According to HSE06, Ti₂CGe MAX phase (+1% (10-10) biaxial strain) has a volume of 13 Å3/atom.
According to BEEF-vdW, orthorhombic Pt₃Pd₃Ag₃In₂Ga (Cmm2) has a volume of 17 Å3/atom.
According to SCAN, rhombohedral CsYS₂ (R-3m) has a volume of 29 Å3/atom.
At the WC level, rhombohedral MgGa₂SnO₆ (R3) shows a volume of 11 Å3/atom.
At the rev-vdW-DF2 level, orthorhombic TaPt₂ (Immm) shows a volume of 16 Å3/atom. Measurements on TaPt2 (Cmcm) find a volume of 15.90 Å³/atom (diffraction).
At the rVV10 level, orthorhombic ordered Nb₂Te₀.₅S₀.₅ (Imma) shows a volume of 21 Å3/atom.
At the AM05 level, tetragonal germanium oxide shows a volume of 9 Å3/atom. Measurements on it find a volume of 9.26 Å³/atom (diffraction).
At the PET-OMat-S (machine-learned potential) level, tetragonal Ti₂Pt₂InSb (I-42d) shows a volume of 20 Å3/atom.
At the PBEsol level, Mg2Co3Ga (R-3m) (+1% biaxial strain in the (0001) plane) shows a volume of 14 Å3/atom.
At the r²SCAN level, BaMg6Al2 (P4/mmm) shows a volume of 25 Å3/atom.
According to PBEsol, tetragonal BaGa₄Al₃ (P4/mmm) has a volume of 21 Å3/atom.
At the HSE06+D3 level, orthorhombic oxygen (O) (Cmcm) (at a pressure of 3 GPa) shows a volume of 11 Å3/atom.
According to TM, orthorhombic Ca₃SeSiC₂ (Cmmm) has a volume of 25 Å3/atom.
According to PET-OMAD-S+D3(BJ) (machine-learned potential), trigonal Sn₂SiS₂Se₄ (P3m1) has a volume of 21 Å3/atom.
According to r²SCAN, trigonal InGa₂AlAs₄ (P3m1) has a volume of 24 Å3/atom.
According to HSE06+D3, monoclinic ordered Hf₀.₅Zr₀.₅S₂ (P2/m) (uniaxial [010] strain of -3%) has a volume of 23 Å3/atom.
At the r²SCAN level, NbCo5 (P-62m) (remark: doubtful) shows a volume of 12 Å3/atom.
According to LDA, trigonal TaWS₃Te (P3m1) has a volume of 19 Å3/atom.
At the PBEsol level, MgAu2ZnAl (P3m1) shows a volume of 18 Å3/atom.
According to r²SCAN, orthorhombic Eu₂CdBi₂ (Cmc2₁) has a volume of 33 Å3/atom.
At the SCAN level, tetragonal MgAs₂ (I4₁22) shows a volume of 24 Å3/atom.
According to SevenNet-l3i5 (machine-learned potential), tetragonal BaMnGe (P4/nmm) (at a pressure of 2 GPa) (remark: doubtful: it relaxed to a cell whose proportions differ from the given one's by over 8%) has a volume of 28 Å3/atom. Measurements on BaMnGe (P4/nmm) at ambient pressure find a volume of 26.93 Å³/atom (diffraction).
According to optB88-vdW, tetragonal Mo₂CuRh (P4/mmm) has a volume of 14 Å3/atom.
According to r²SCAN, tetragonal TiRh₂In (P4/mmm) has a volume of 16 Å3/atom.
At the SOGGA11 level, hexagonal ordered Si₀.₅Sn₀.₅ (P-6m2) shows a volume of 27 Å3/atom.
According to r²SCAN, tetragonal MgSc₂Ga (P4/mmm) has a volume of 20 Å3/atom.
According to vdW-DF2, Au2ZnSiS4 (Pmn21) has a volume of 24 Å3/atom.
According to PET-MAD-S 1.6 (machine-learned potential), tetragonal Ca₂La₄Sn₂CN (I4/mmm) has a volume of 26 Å3/atom.
At the r²SCAN level, monoclinic GeSi₂C₃ (Cm) (+1% (001) biaxial strain) shows a volume of 12 Å3/atom.
At the MACE-MPA-0 (machine-learned potential) level, orthorhombic CaLaPdCu (Amm2) shows a volume of 25 Å3/atom.
According to LDA, trigonal TiSn₂Se₆ (P-31m) (remark: doubtful: it relaxed to a cell whose proportions differ from the given one's by over 8%) has a volume of 23 Å3/atom.
According to PET-OMat-S (machine-learned potential), Fe3MnCo2 (Cmmm) has a volume of 11 Å3/atom.